Q: What does DFT-HSE06 give for the neutral Hf vacancy in ordered Hf$_{0.5}$Ti$_{0.5}$O$_{2}$ (space group Pmn2$_{1}$) (24 atoms/cell) (remark: doubtful)?
A: The calculated widest gap near the Fermi level is 2.399 eV.
When Hf0.5Ti0.5O2 (orthorhombic, Pbcn) is measured, the optical gap is 3.42 eV (film, annealed, indirect allowed transition, XPS Hf:Ti 0.38:0.62, optical absorption).

Task: estimate the DFT-PBE result for TaScO$_{4}$ (space group I$\bar{4}$m2) (remark: doubtful).
Answer: mean electron mass 0.50 electron masses

Task: estimate the PBEsol+D3 result for theta-Al$_{2}$O$_{3}$ (remark: doubtful: it includes the strain energy of another functional's geometry).
Answer: energy of formation -3.11 eV per atom
Measurements on Al2O3 (R-3c) find a formation enthalpy of -3.473 eV/atom (298.15 K).

Q: What does DFT-r2SCAN give for Ga$_{2}$BAl$_{3}$N$_{6}$ (space group P31m)?
A: The mean electron mass is 0.30 electron masses.

Q: What does SevenNet-l3i5 (machine-learned potential) give for Heusler FeCo$_{2}$Si?
A: The volume is 11.1 Å³ per atom.

Q: What does PBE+D3(BJ) give for the neutral Ti vacancy (site 2 of 2) in Ti$_{3}$TaSe$_{8}$ (space group P$\bar{3}$m1) (36 atoms/cell)?
A: The mean outward shift of the defect site's first shell of neighbours is -0.084 Å and the largest shift of a host atom is 0.095 Å.

Task: estimate the PBE+D3 result for ordered Ga$_{0.75}$Al$_{0.25}$Sb$_{0.5}$As$_{0.5}$ (space group P$\bar{4}$m2).
Answer: calculated widest gap near the Fermi level 0.364 eV and calculated gap between filled and empty levels 0.364 eV

Q: What does WC give for Nb substituting for Zr (site 1 of 3) in ZrSiC$_{2}$ (space group P3m1) (dopant: Nb, 16.7%) (remark: doubtful: the moment doesn't fit the electron count, so bands are partly filled on this k-mesh)?
A: The net spin moment of the cell is 0.594 μB and the largest spin moment on one atom is 0.291 μB.